compound	space group	method	remark	result	lab value
MoLaF7	Pmmn, orthorhombic	r²SCAN+rVV10	-	largest atomic moment 0.96 μB; magnetisation 0.00 T; lead of parallel spins over the best other order -62.1 meV per magnetic atom	-
Mo2RbF7	I4/mmm, tetragonal	r²SCAN+U	-	density 4.91 g/cm³; energy above competing phases 108 meV/atom	-
RaLi2Te2	I4/mmm, tetragonal	GGA-PBE	-	calculated least direct gap 1.57 eV	-
AuPd2CaSb	P4/nmm, tetragonal	r²SCAN	-	net moment 0.0 μB per atom	-
FeCa2O3Cl	P4/nmm, tetragonal	r²SCAN+U	-	largest atomic moment 3.77 μB; magnetisation 0.00 T; lead of parallel spins over the best other order -223 meV per magnetic atom	ordered moment 3.89 μB (for Fe, 4 K, neutron powder diffraction)
Rb3NaO2	Ibam	r²SCAN+rVV10	-	shear modulus 11 GPa; Young's modulus 29 GPa	-
BiRh4Pm	F-43m, cubic	r²SCAN	4f moments left out	net moment 0.0 μB per atom	-
YTlCs2F6	Fm-3m, cubic	HSE	-	energy of formation -3.2 eV per atom	-